Calculated properties

Formula; Space group; System; Theory; Remark; Result; experiment
cubic LAO; No. 221; -2.25% biaxial strain in the (001) plane, other dimensions held; r²SCAN; -; computed minimum direct energy gap 3.905 eV; unstrained LaAlO3 (perovskite, R-3c): band gap 5.6 eV
TiW3S7Se; No. 156; -; PBE+D3(BJ); -; average DOS within approximately ±0.4 eV of the Fermi level 0.162 states/eV per atom; -
BiPd; R-3m; -; PBE; -; atomic volume 22.5 Å3/atom; BiPd (P63/mmc): volume 22.04 Å³/atom (diffraction)
ordered MnSe0.5Te0.5; No. 187; -0.5% biaxial strain in the (11-20) plane; BLYP; doubtful; average DOS within approximately ±0.2 eV of the Fermi level 0.118 states/eV per atom; -
MnB2; P6/mmm; +0.8% biaxial strain in the (0001) plane; LDA; -; "average DOS within approximately ±0.4 eV of the Fermi level 0.337 states/eV per atom; largest local magnetic moment (spin contribution) 1.991 Bohr magnetons"; unstrained MnB2 (P6/mmm): ordered moment 2.6 μB (powder, for Mn, neutron diffraction)
Au4NCl; I-4m2; -; r²SCAN; -; "lattice constant a 7.088 Å; cell parameter along the c axis 4.438 Å; density 12.47 g/cm3; average nearest-neighbor distance 2.211 Å; minimum first-shell distance around Cl 2.766 Å; distance from chlorine to the furthest atom in its first coordination sphere 2.766 Å"; -
ferroelectric LiTaO3; R3c; -; PBEsol; -; atomic volume 10.5 Å3/atom; volume 10.57 Å³/atom (293 K, diffraction)
Ba2ZrVO6; P4/mmm; -; PBE; -; "density 6.195 g/cm3; average nearest-neighbor distance 2.177 Å; lattice constant a 5.771 Å; cell parameter along the c axis 4.127 Å; mean distance between the zirconium site and the 6 closest atoms 2.101 Å"; -
hafnium palladium germanide (HfPdGe); No. 129; -; rSCAN; -; computed band gap 0.00 eV; -
indium gallium aluminum nitride (In2Ga2AlN5); No. 20; -; PBE+D3; doubtful: it includes the strain energy of another functional's geometry; formation energy -0.57 eV atom⁻¹; -
arsenic(III) iodide; No. 148; +0.8% uniaxial strain along [1-100]; rev-vdW-DF2; -; computed minimum direct energy gap 1.940 eV; -
SnGe; I-4m2; +0.5% biaxial strain in the (110) plane; PBE; -; "lattice constant a 5.560 Å; cell parameter along the c axis 3.096 Å; density 6.639 g/cm3; average nearest-neighbor distance 2.886 Å; minimum first-shell distance around Ge 2.886 Å; distance from germanium to the furthest atom in its first coordination sphere 3.096 Å"; -
ordered Mg0.5Zn0.5Cl2; No. 65; -; PBE; -; atomic volume 22.3 Å3/atom; -
Sn2SeTe; P4/mmm; -; MACE-MPA-0 (machine-learned potential); -; atomic volume 30.3 Å3/atom; -
ordered ZnTe0.25Se0.75; No. 215; at 8 GPa; r2SCAN+D3(BJ); -; atomic volume 21.3 Å3/atom; -
lanthanum manganese aluminum oxide (La2MnAlO6); No. 123; at 12 GPa; PW91; doubtful; net spin moment 0.35 μB per atom; -